First-principles data

Mg3Pd12Bi in P4/mmm was studied in r²SCAN, where its interband ε2 (3 eV) equals 11 and its interband ε2 (5 eV) equals 5.1. Within r²SCAN, K2Pd3S4 in Fddd is found to have an electron density of states mass of 3.6 m_e, an effective density of conduction states at 300 K of 1.7e+20 per cm³, a distance to the next conduction band of 0.13 eV, a hole mass of 6.9 m_e, a hole density of states mass of 6.6 m_e and an effective density of valence states at 300 K of 4.3e+20 per cm³. C22H28CoN2O10 in P-1 was studied in r2SCAN+rVV10, where its electron density of states mass equals 8.0 m_e, its effective density of conduction states at 300 K equals 5.7e+20 per cm³, its distance to the next conduction band of its spin equals 0.21 eV, its distance to the conduction bottom of the other spin equals 0.00 eV, its hole mass equals 37 m_e and its hole density of states mass equals 8.3 m_e. Within r²SCAN, Rb2GdIrO6 in Fm-3m is found to have an electrons per atom (filled shells, Rb 4p) of 5.9, a band centre from the Fermi level (filled shells, Rb 4p) of -9.29 eV, an electrons per atom (filled shells, Gd 5d) of 1.3, a band centre from the Fermi level (filled shells, Gd 5d) of -3.30 eV, an electrons per atom (filled shells, Gd 4f) of 7.1 and a band centre from the Fermi level (filled shells, Gd 4f) of -3.10 eV. Within r²SCAN, NASICON-type NaTi2(AsO4)3 is found to have a volume of 14 Å³/atom. Within r2SCAN+rVV10, RbTlHg2Br6 in C2/c is found to have a field gradient Vzz (Rb) of -3.74 ×10²¹ V/m², a field gradient's asymmetry (Rb) of 0.30, a quadrupole coupling size (Rb) of 12.1 MHz, a highest NQR line (Rb) of 6.12 MHz, a field gradient Vzz (Tl) of 8.09 ×10²¹ V/m² and a field gradient's asymmetry (Tl) of 0.98. Experimentally, BaCrO4 (Pnma) has an optical gap of 2.63 eV (at an unstated temperature). Within HSE06, BaCrO4 in Cmcm is found to have a computed band gap of 4.1 eV. Within r²SCAN, CeAuCd in P-62m is found to have a magnetisation of 0.19 T and a spin polarisation at Fermi level of 14 %. Within r²SCAN, LaHfZrIr2 in I-4m2 is found to have a colour CIELAB (L*) of 76, a colour CIELAB (a*) of 2, a colour CIELAB (b*) of 7 and a colour CIELAB (C*) of 8. Within r²SCAN, Ni3PtCu3 in P63/m is found to have a resistivity times mean free path along worst axis of 11.6 ×10⁻¹⁶ Ω m² and a spin polarisation of current of 64 %. ScFe3C in Pm-3m was studied in r²SCAN, where its mean Bader charge (Sc) equals 1.48 e, its mean Bader charge (Fe) equals 0.02 e and its mean Bader charge (C) equals -1.54 e. Ca4Au3Si in Pmm2 was studied in r²SCAN, where its computed band gap with spin-orbit coupling equals 0.00 eV.